Computed values

When chalcopyrite silver aluminum diselenide is calculated with LAK, the calculated energy band gap is 2.12 eV. As measured, it has a band gap of 2.55 eV.
We ran HSE06 with spin-orbit coupling on Rb2Cu2TiS4 (P42/mcm) (on the r2SCAN structure) and found that its calculated energy band gap is 2.63 eV. In the lab, it shows an optical gap of 2.19 eV (at an unstated temperature, from optical measurements).
We ran DFT-HSE06 on orthorhombic La$_{3}$LuSe$_{6}$ (Pnnm, no. 58) and found that its calculated energy band gap is 1.06 eV. In experiments on it, the band gap is 1.26 eV (powder, diffuse reflectance).
When orthorhombic Sr$_{2}$SnS$_{3}$F$_{2}$ (Pnma, no. 62) is calculated with DFT-HSE06, the calculated energy band gap is 3.31 eV. As measured, Sr2SnS3F2 (orthorhombic) has a band gap of 3.06 eV.
When baddeleyite-type hafnium dioxide (on the r2SCAN structure) is calculated with r2SCANh, the calculated energy band gap is 5.47 eV. Experiment gives HfO2 (P21/c) a band gap of 5.9 eV.
When Ba2CuTeO6 (C2/m) (on the r2SCAN structure) is calculated with HISS, the calculated energy band gap is 4.51 eV.
When monoclinic KInS$_{2}$ (C2/c, no. 15) (on the r2SCAN+rVV10 structure) is calculated with r2SCANh, the calculated energy band gap is 3.31 eV.
We ran HSE06+D3 on FeAl2O4 (Fd-3m) (remark: D3 may have made this false) and found that its calculated energy band gap is 3.54 eV.
We ran DFT-HSE06 on pyrite-type platinum diantimonide (Pa$\bar{3}$, no. 205) and found that its calculated energy band gap is 0.06 eV. Experiment gives PtSb2 (Pa-3) a band gap of 0.11 eV (pyrite).
We ran revPBE on rhombohedral thallium bismuth disulfide (R$\bar{3}$m, no. 166) and found that its calculated energy band gap is 0.69 eV. Experiment gives TlBiS2 (R-3m) a band gap of 0.4 eV.
We ran QSGW on CsCl-type CsAu (Pm-3m) (on the r2SCAN structure) and found that its calculated energy band gap is 2.94 eV. Experimentally, it has an optical gap of 2.6 eV (optical absorption).
We ran PBE0 on rhombohedral vanadium trichloride (R$\bar{3}$, no. 148) and found that its calculated energy band gap is 3.35 eV. In the lab, VCl3 (R-3) shows a band gap of 2.08 eV (film, 1 layer, 4.3 K, scanning tunnelling spectroscopy).
When LaCuOS (P4/nmm) is calculated with revPBE, the calculated energy band gap is 1.70 eV. As measured, LaCuOS (P4/nmm) has a band gap of 3.1 eV.
We ran PBE+D3 on CsErZnSe3 (Cmcm) (remark: 4f levels left out) and found that its calculated energy band gap is 2.17 eV. Experiment gives it an optical gap of 2.56 eV (for the face normal to the 10.9 Å axis, at an unstated temperature, by optical absorption, on a single crystal).
We ran LC-ωPBE on zinc-blende copper monochloride (F$\bar{4}$3m, no. 216) (on the r2SCAN structure) and found that its calculated energy band gap is 7.57 eV. Measurements on it find a band gap of 3.4 eV (zincblende).
When orthorhombic SrPbO3 (Pnma) is calculated with r2SCAN+rVV10, the calculated energy band gap is 1.03 eV. Measurements on SrPbO3 (Pnma) find a band gap of 1.76 eV (optical).
When delta-dierbium trisulfide (P2$_{1}$/m, no. 11) is calculated with PBE0 (remark: 4f levels left out), the calculated energy band gap is 3.01 eV. Experiment gives it a band gap of 2.58 eV (monoclinic, single crystal).
When hexagonal lanthanum tribromide is calculated with r2SCANh, the calculated energy band gap is 4.56 eV. Experiment gives LaBr3 (P63/m) a band gap of 5.9 eV.
When Pb3BiV3O12 (Cc) is calculated with DFT-PBEsol, the calculated energy band gap is 2.53 eV.
When orthorhombic Pb$_{4}$V$_{2}$O$_{4}$(Se$_{2}$O$_{5}$)(SeO$_{3}$)$_{4}$ (Fdd2, no. 43) (on the r2SCAN structure) is calculated with DFT-HSE06, the calculated energy band gap is 3.59 eV.
We ran B3LYP on Sr2ZnSn2OS6 (P-421m) and found that its calculated energy band gap is 3.30 eV. In experiments on it, the band gap is 3.52 eV.
We ran DFT-HSE06 on 2H-tungsten(IV) selenide and found that its calculated energy band gap is 1.96 eV. As measured, it has a band gap of 1.2 eV (indirect).
When orthorhombic SrMgSnSe$_{4}$ (Fdd2, no. 43) (on the r2SCAN+rVV10 structure) is calculated with PBE0, the calculated energy band gap is 3.51 eV. In experiments on SrMgSnSe4 (orthorhombic), the band gap is 1.8 eV.
We ran HSE06+D3 on half-Heusler HfCoSb (F$\bar{4}$3m, no. 216) and found that its calculated energy band gap is 1.57 eV.
We ran HSE06, corrected for spin-orbit coupling on tetragonal bismuthyl bromide (P4/nmm, no. 129) and found that its calculated energy band gap is 2.91 eV. Experiment gives it an optical gap of 2.64 eV (powder, indirect, diffuse reflectance Tauc plot).
We ran BEEF-vdW on NiNb2O6 (Pbcn) and found that its calculated energy band gap is 1.55 eV. Experimentally, it has a band gap of 2.2 eV (columbite-type orthorhombic).
We ran r2SCANh on Zn2MoO4(SeO3) (P21) and found that its calculated energy band gap is 5.13 eV.
When orthorhombic PbVO$_{2}$(SeO$_{3}$)F (Pbca, no. 61) is calculated with MS2, the calculated energy band gap is 2.90 eV. Experimentally, PbVO2(SeO3)F (orthorhombic) has a band gap of 2.69 eV.
We ran DFT-HSE06 on orthorhombic GeS (Pnma) and found that its calculated energy band gap is 1.73 eV. Measurements on it find a band gap of 1.65 eV.
We ran r2SCAN0 on tetragonal Cs$_{2}$PdSe$_{8}$ (I4$_{1}$/acd, no. 142) and found that its calculated energy band gap is 3.02 eV.
We ran DFT-HSE06 on rhombohedral tetracesium lead hexabromide and found that its calculated energy band gap is 4.79 eV. In the lab, Cs4PbBr6 (R-3c) shows an optical gap of 3.9 eV (Pb2+ A-band transition energy).
When Ba3MgTa2O9 (P-3m1) (on the r2SCAN structure) is calculated with HSE06 with spin-orbit coupling, the calculated energy band gap is 4.81 eV.